rhombohedral CdGaSbTe (R3m), biaxially strained by +2.25% in the (0001) plane, cell otherwise fixed / B3PW91 / calculated smallest direct gap: 0.544 eV / total energy per atom referenced to zero strain: 8.940 meV atom⁻¹ / average in-plane stress (tensile positive): 2.230 GPa
orthorhombic Cu2SnS3 (Imm2) / HSE / volume per atom: 20.4 Å³/atom [expt.: Cu2SnS3 (Cc): volume 20.11 Å³/atom (diffraction)]
hexagonal Mg3BN3, +0.75% (0001) biaxial strain / HSE (remark: without LO-TO splitting) / highest Γ-point phonon frequency: 1868 cm^-1
antiperovskite Ca3NBi (Pm-3m) / GGA-PBEsol / volume per atom: 22.8 Å³/atom [expt.: volume 23.36 Å³/atom (diffraction)]
monoclinic ordered Sn2.5Ge0.5C2 (Cm) / DFT-LDA / formation energy per atom: 0.81 eV atom⁻¹
monoclinic SrScCuTe3 (P2_1/m) / r²SCAN / a-axis length: 8.848 Å / b lattice parameter: 4.251 Å / c: 9.592 Å / calculated density: 5.511 g cm⁻³ / mean nearest-neighbour (NN) spacing: 2.860 Å / β angle of the conventional unit cell: 104.8 °
tetragonal Hf2RhAu3 (P4mm), [110] axis strained uniaxially by +1% / DFT-LDA / density of states N(E) averaged over approximately EF ± 0.2 eV: 0.446 states/eV per atom / total energy per atom referenced to zero strain: 1.461 meV atom⁻¹ / σ_uniaxial (tensile > 0): 2.791 GPa
MgAg2Cu (I4/mmm), +2.4% biaxial strain in the (110) plane / HSE12s (remark: doubtful) / total energy per atom referenced to zero strain: 8.224 meV atom⁻¹
tetragonal YMnRuSi2 (I-4m2) / HSE / density of states N(E) averaged over approximately EF ± 0.4 eV: 0.285 states/eV per atom / electron spin polarization in an energy window around EF: 7.03 % / max. atomic spin moment ms: 3.649 μB / energy of mixing ΔE_mix (reference states: YMn2Si2 and YRu2Si2, both in space group I4/mmm): 3.489 meV atom⁻¹
trigonal HfTi4S4Se6 (P3m1), -3.6% uniaxial deformation along [1-100], cell otherwise fixed / r2SCAN+D3(BJ) (remark: without LO-TO splitting) / highest Γ-point phonon frequency: 385 cm^-1
beta′-MoO3, [010]–[001] shear strain: +2.25% / r²SCAN / n∞ (orientational average): 2.341 [expt.: unstrained MoO3 (Pnma): refractive index 2.3]
AgGaSnO4 (I-4) / rVV10 (remark: doubtful: the gap is so narrow that the bands may be inverted) / direction-averaged hole mass mh (harmonic mean): 2.928 m_0
Ba2AuO2Cl (R-3m) / PET-MAD-S 1.6 (machine-learned potential) / volume per atom: 26.2 Å³/atom
triclinic ordered Mo0.75W0.25O3 (P1), -3% (001) biaxial strain / r²SCAN / minimum optical phonon frequency ω_min at the Γ point (imaginary modes negative): 79.35 cm^-1 / mean clamped-ion dielectric constant: 5.687 / n∞ (orientational average): 2.385
wurtzite CdSe (P6_3mc), -1% (10-10) biaxial strain / r²SCAN (remark: without LO-TO splitting) / highest Γ-point phonon frequency: 187 cm^-1
orthorhombic Ga5PAs2Sb2 (Imm2) / HSE / calculated density: 5.200 g cm⁻³ / mean nearest-neighbour (NN) spacing: 2.494 Å / a-axis length: 4.115 Å / b lattice parameter: 4.116 Å / c: 29.14 Å / mean distance d_avg of the 4 nearest atoms from the Ga site: 2.523 Å
rhombohedral Y2CBr2 (R-3m) / PET-MAD-S 1.6+D3(BJ) (machine-learned potential) / volume per atom: 23.7 Å³/atom
rhombohedral LiInSn2O6 (R3) / r²SCAN / static dielectric constant: 12.6
VB3 (R-3m) / GGA-PBEsol / minimum optical phonon frequency ω_min at the Γ point (imaginary modes negative): 309.5 cm^-1 / phonon-limited basal-plane resistivity at 300 K: 24.77 μΩ cm / c-axis electron-phonon resistivity at 300 K: 20.68 μΩ cm / electron-phonon coupling strength λ: 0.320 / average distance an electron travels between collisions at 300 K: 8.461 nm
orthorhombic La3In2 (Immm) / rMS-RPBEl / density of states N(E) averaged over approximately EF ± 0.2 eV: 0.841 states/eV per atom
delafossite CuGaO2 (R-3m) / N12 / volume per atom: 10.9 Å³/atom [expt.: volume 11.32 Å³/atom (diffraction)]
tetragonal Ba2MnZn2P2O2 (I4/mmm) / optB88-vdW / calculated band-gap energy: 0.00 eV
cubic TiCu5 (F-43m) / r2SCAN+SOC / density of states N(E) averaged over approximately EF ± 0.2 eV: 0.664 states/eV per atom
tetragonal Pd5AlGe (P4/mmm), at the lattice parameters of Pd5SnGe / SCAN / density of states N(E) averaged over approximately EF ± 0.2 eV: 0.336 states/eV per atom
rhombohedral CsNaLiAs (R3m) / GGA-PBEsol / formation energy per atom: -0.44 eV atom⁻¹
trigonal AlSiCN (P3m1), -1.5% (11-20) biaxial strain / vdW-DF3-opt1 / total energy per atom referenced to zero strain: 7.155 meV atom⁻¹ / average in-plane stress (tensile positive): -7.193 GPa
tetragonal SrMgPd2Zn (I-4m2) / SCAN+rVV10 (remark: doubtful: it includes the strain energy of another functional's geometry) / formation energy per atom: -0.60 eV atom⁻¹
monoclinic LuScSe2O6F2 (Pm) / HSE / calculated density: 4.640 g cm⁻³ / mean nearest-neighbour (NN) spacing: 1.824 Å / a-axis length: 4.227 Å / b lattice parameter: 6.789 Å / c: 6.400 Å / β angle of the conventional unit cell: 94.26 °
orthorhombic PdNi5 (Cmmm) / DFT-LDA / density of states N(E) averaged over approximately EF ± 0.2 eV: 1.759 states/eV per atom / electron spin polarization in an energy window around EF: -77.56 % / max. atomic spin moment ms: 0.650 μB
tetragonal SrCu2In2 (I4/mmm) / GGA-PBEsol / volume per atom: 21.4 Å³/atom
trigonal Fe2Co3Ge (P-3m1), [0001] axis strained uniaxially by -1% / MACE-MPA-0 (machine-learned potential) (remark: without LO-TO splitting) / highest Γ-point phonon frequency: 264 cm^-1
monoclinic In2AlAs2P (Cm) / PET-OMat-S (machine-learned potential) / formation energy per atom: -0.32 eV atom⁻¹